Calculated properties

compound & symmetry & system & theory & remark & result & observed \\
\hline
half-Heusler LiCdP & - & - & DFT-PBE & - & E$_f$ -0.5 eV/atom & - \\
SrGa$_2$S$_4$ & Fddd & - & DFT-r2SCAN & - & lattice parameter a 12.257 Å; unit-cell edge length b 20.592 Å; unit-cell parameter c 21.041 Å & a = 12.222, b = 20.501, c = 20.843 Å (orthorhombic layered, single crystal, 293 K, Fddd setting, single-crystal XRD, on the paper's own axes) \\
B1 RbI & - & - & rVV10 & - & bulk elastic modulus 13 GPa & bulk modulus = 10.8 GPa (298 K, compressibility) \\
YbB6 & Pm-3m & - & DFT-r2SCAN & - & lattice parameter a 4.116 Å & a = 4.14 Å (cubic) \\
Sr2YTaO6 & P21/c & - & PBE+D3 & - & optical dielectric constant 4.36 & - \\
ThMn12-type TiBe$_{12}$ & - & - & r²SCAN+rVV10 & - & net magnetization 0.0 μB/atom & - \\
NaCl-type BaTe & - & - & SCAN & - & E$_f$ -2.0 eV/atom & formation enthalpy = -266 kJ/mol (NaCl type (B1), 298 K) \\
A15 Nb$_3$Ge & Pm-3n & - & r²SCANh & - & V/N 17 Å³ per atom & volume = 17.25 Å³/atom (diffraction) \\
MgAl2O4 spinel & Fd-3m & - & revPBE+D3 & - & theoretical smallest valence-to-conduction band separation at the same k-point 5.46 eV & - \\
calcite-type FeBO$_3$ & - & - & LAK & in its own antiferromagnetic order & net magnetization 0.0 μB/atom & - \\
CsIO3 & R3m & - & B3LYP & - & E$_f$ -0.9 eV/atom & CsIO3 (phase not stated): formation enthalpy = -526.3 kJ/mol (298 K) \\
1:2 ordered perovskite Ba$_3$MgTa$_2$O$_9$ & - & - & DFT-HSE06 & - & theoretical band gap 4.9 eV & - \\
MgNb2O6 & Pbcn & - & HSEsol & - & V/N 11 Å³ per atom & volume = 11.31 Å³/atom (diffraction) \\
Ba$_2$TbNbO$_6$ & I4/m & - & DFT (LDA) & - & static dielectric constant κ 42 & Ba(Tb0.5Nb0.5)O3 (alloy): static permittivity = 39 (ceramic, microwave frequency) \\
CsNbB2O6 & Pmn21 & - & BLYP & - & E$_f$ -2.7 eV/atom & - \\
antifluorite Na$_2$Se & - & at the r2SCAN+rVV10 geometry & HSE06 with spin-orbit coupling & - & theoretical band gap 2.9 eV & - \\